At the SCAN level, RuCoNi2PtAl5 (space group Amm2) (remark: doubtful: it includes the strain energy of another functional's geometry) shows a formation energy of -0.90 eV per atom. According to DFT (LDA), MgYGa (space group P-62m) has a lattice constant a of 7.121 Å, a lattice constant c of 4.338 Å, a density of 4.785 g/cm³, a mean distance to the nearest neighbour of 2.846 Å and a shortest distance between two atoms of 2.748 Å. Experimentally, it has a = 7.269, c = 4.42 Å (293 K, diffraction). At the DFT-PBEsol level, Pd$_3$Cu (100) (space group #139) (3.8 Å thick layer) shows a surface energy of 1.92 J/m². At the PET-OMAD-S (machine-learned potential) level, gamma-germanium(IV) nitride shows a formation energy of -0.15 eV per atom. Experimentally, Ge3N4 (phase not stated) has a formation enthalpy of -15.7 kcal/mol (298 K). At the PET-OMat-S (machine-learned potential) level, YHg (space group #221) shows a volume of 25.8 Å³ per atom. Experimentally, it has a volume of 24.92 Å³/atom (diffraction). According to r2SCAN+rVV10, a neutral Ga vacancy (site 1 of 2) in Sc3Ga2AlN6 (space group Cm) (36-atom cell) has a net spin moment of the cell of 3 μB and a largest spin moment on one atom of 0.563 μB. According to DFT-r2SCAN, YTaC$_2$ (space group #166) (remark: without LO-TO splitting) has a highest zone-center phonon frequency of 687 cm⁻¹. According to BLYP, Ni$_3$Al$_4$ (001) (space group #12) (4.5 Å thick layer) has a work function of 3.72 eV. At the WC level, α-quartz silicon dioxide (0001) (space group #154) (5.5 Å thick layer) shows an electron affinity of 4.83 eV. Measurements on SiO2 (phase not stated) find an electron affinity of 0.9 eV. According to DFT-r2SCAN, a neutral O interstitial in Mg3P2 (space group P-3m1) (30-atom cell, Mg-rich) (remark: doubtful) has a formation energy of -2.55 eV. According to DFT-PBE, ordered Ta$_{0.5}$Nb$_{0.5}$C (11$\bar{2}$0) (space group #187) (7.4 Å thick layer) has a work function of 4.05 eV. According to DFT-PBE, scandium at the titanium position (ScTi) (site 2 of 2) in TaTi$_2$Si$_3$C$_6$ (space group #156) (substitution level 1/6) (remark: doubtful: the average over energy may be far from the value at the Fermi level itself, and can even change the other way) has a density of states within about 0.4 eV of the Fermi level of 0.175 states/eV per atom.